The (001) surface of pyrite FeS2 in Pa-3 (7.9 Å film) was studied in DFT (LDA) (remark: doubtful), where its electron affinity (EA) equals 4.7 eV.
Within PBE0@PBE, a sheet of monoclinic InSe in C2/m (3 layers) is found to have an electron affinity (EA) of 3.5 eV. In experiments on InSe (layered, R3m), the electron affinity is 4.45 eV (few layers).